Simulation summary

| Crystal | Space group | experimental value | Functional | Average volume per atom [Å3/atom] |
|---|---|---|---|---|
| K2ZnTiSe4 | C2, No. 5 | - | r2SCAN+rVV10 | 29 |
| CaIn2Pb | P4/mmm | - | DFT (r2SCAN) | 27 |
| Cu2CdGeS4 | I-42m, No. 121 | Cu2CdGeS4 (Pmn21): volume 19.85 Å³/atom (diffraction) | DFT (r2SCAN) | 20 |
| YNb3O6 | P-62m, No. 189 | - | DFT (r2SCAN) | 13 |
| SrCa2(O2)3 | C2, No. 5 | - | DFT (r2SCAN) | 14 |
| ZrBe5 | P6/mmm, No. 191 | - | r2SCAN+rVV10 | 10 |
| HoBiCd2O6 | R3, No. 146 | - | DFT (r2SCAN) | 14 |
| ReSiN2 | R-3m, No. 166 | - | DFT (r2SCAN) | 11 |
| RbNa2B3O6 | Cc | - | DFT (r2SCAN) | 13 |
| AcRu2Ga2B | P4/mmm, No. 123 | - | DFT (r2SCAN) | 17 |
| HfPtGe | Pnma, No. 62 | - | DFT (r2SCAN) | 17 |
| ZnIn2SiP4 | I-42m, No. 121 | - | DFT (r2SCAN) | 22 |
| wurtzite LiF | - | LiF (Fm-3m): volume 8.17 Å³/atom (diffraction) | DFT (r2SCAN) | 10 |
| SmBi(AsO4)2 | I-4, No. 82 | - | DFT (r2SCAN) | 12 |
| Ag5Ba2YS6 | C2/m, No. 12 | - | DFT (r2SCAN) | 23 |
| CaNbPt | F-43m, No. 216 | - | DFT (r2SCAN) | 23 |